compound & symmetry & theory & volume [Å3/atom] & experimental value \\
\hline
Li8HgCd3Cl16 & Pm, #6 & r2SCAN+rVV10 & 20.4 & - \\
Cs2Mg(OCN)4 & I-42m, #121 & r²SCAN & 35.5 & - \\
CsRhP & P4/nmm, #129 & vdW-DF3-opt2 & 30.4 & - \\
double perovskite Ba2NiMoO6 & - & r2SCAN+U & 13.1 & volume 13.03 Å³/atom (diffraction) \\
GdScO3 & Pnma & r²SCAN & 12.5 & volume 12.47 Å³/atom (diffraction) \\
BaPd & Pm-3m, #221 & r²SCAN & 29.0 & - \\
Pb5Mg2O12 & C2/m & r2SCAN+rVV10 & 14.1 & - \\
CuAu-ordered Ga2AsP & P-4m2 & r2SCAN+rVV10 & 21.2 & - \\
CaCu5-type LaCu5 & - & r²SCAN & 15.5 & - \\
ThAlGeSi & Cmcm, #63 & r²SCAN & 20.0 & - \\
CaAuAs & P6_3/mmc, #194 & GGA-PBE & 22.9 & - \\
Zr3GeO8 & I-42m, #121 & r²SCAN & 11.0 & volume 10.91 Å³/atom (diffraction) \\
ScTiN2 & I4_1/amd, #141 & r²SCAN & 10.3 & - \\
OsPt3B & R-3m, #166 & r²SCAN & 13.3 & - \\
KCd2Zn2P3 & R-3m, #166 & r²SCAN & 22.4 & - \\
Hg5In2Te8 & P-4m2, #115 & GGA-PBE & 38.0 & - \\